Computed values

Formula; Space group; Case; Functional; Remark; top zone-centre optical mode [cm^-1]; measured
ordered PbS0.5Se0.5; No. 123; -; PBEsol; without LO-TO splitting; 105; -
L12 ScPt3; No. 221; -; CHGNet 0.3.0 (machine-learned potential); without LO-TO splitting; 183; -
PbCdSeTe; R3m; -; r2SCAN; without LO-TO splitting; 133; -
SiGe; P3m1; at 1 GPa; Tersoff (force field); without LO-TO splitting; 512; Si0.5Ge0.5 (diamond-type random alloy, Fd-3m): highest zone-centre phonon = 490 cm⁻¹ (film, 300 K, Raman scattering)
MgZnO2; Pmc21; +2% uniaxial strain along [100], other dimensions held; PET-OMat-S+D3(BJ) (machine-learned potential); without LO-TO splitting; 537; -
ScGaAlN3; Imm2; +2% biaxial strain in the (001) plane, other dimensions held; PBE; without LO-TO splitting; 591; -
Th3Al2; No. 127; (001) biaxial strain, ε = -1.5%; PBEsol; without LO-TO splitting; 330; -
ordered Mg0.75Zn0.25O; No. 221; under +3.6% shear between [001] and [110]; PBE; without LO-TO splitting; 507; -
rocksalt lanthanum phosphide; No. 225; -; PBEsol; without LO-TO splitting; 172; -
ordered Sn0.375Si0.625; No. 215; -2.4% [111] uniaxial strain; MACE-MPA-0 (machine-learned potential); without LO-TO splitting; 379; -
Sr2HgB2O6; No. 166; -; MACE-MPA-0 (machine-learned potential); without LO-TO splitting; 1150; -
InGaAsSb; P3m1; +4.5% shear strain between [0001] and [1-100]; LDA; without LO-TO splitting; 245; -